Computed values

According to MACE-MPA-0 (machine-learned potential), orthorhombic Cu4AgIn3Co2 in Amm2, #38 has an average volume per atom of 15.7 A^3/atom.

According to r²SCAN+D3(BJ)-ATM, Sr3In4Al2 in C2/m has an average volume per atom of 28.7 A^3/atom.

At the MACE-MPA-0 (machine-learned potential) level, W in Im-3m shows an average volume per atom of 16.0 A^3/atom. Measurements on it find a volume of 15.85 Å³/atom (298 K, diffraction).

At the PBEsol level, orthorhombic Mg2HgSnS3Te in Imm2, #44 shows an average volume per atom of 22.9 A^3/atom.

According to LDA, tetragonal Mo2CaSrO8 in I-4, #82 has an average volume per atom of 13.0 A^3/atom.

At the PET-OMAD-S (machine-learned potential) level, monoclinic Cd2Si2As3P in C2, #5 shows an average volume per atom of 23.0 A^3/atom.

At the PBEsol level, wurtzite LiBr shows an average volume per atom of 24.5 A^3/atom. Measurements on LiBr (Fm-3m) find a volume of 20.81 Å³/atom (diffraction).

At the PBEsol level, SrAcO2I in I4mm shows an average volume per atom of 24.8 A^3/atom.

According to PBEsol, tetragonal CuAgMg4 in I422, #97 has an average volume per atom of 18.9 A^3/atom.

At the PET-OMat-S (machine-learned potential) level, trigonal Bi2Zn2Ca in P-3m1, #164 shows an average volume per atom of 28.5 A^3/atom.

At the r²SCAN level, triclinic Pd2Si5GeP4 in P1, #1 shows an average volume per atom of 17.5 A^3/atom.

According to EAM (force field), CoPt4Ni4 in I4/mmm has an average volume per atom of 12.4 A^3/atom.

According to SevenNet-0 (machine-learned potential), tetragonal InAg5Sr in I-4m2, #119 has an average volume per atom of 21.9 A^3/atom.

According to HSE06, bcc Li has an average volume per atom of 20.7 A^3/atom. Experimentally, it has a volume of 21.61 Å³/atom (293 K, diffraction).

At the EAM (force field) level, orthorhombic Pd2W in Immm, #71 shows an average volume per atom of 16.1 A^3/atom.

At the r²SCAN+rVV10 level, cubic CrLaF6 in Fm-3m, #225 shows an average volume per atom of 18.9 A^3/atom.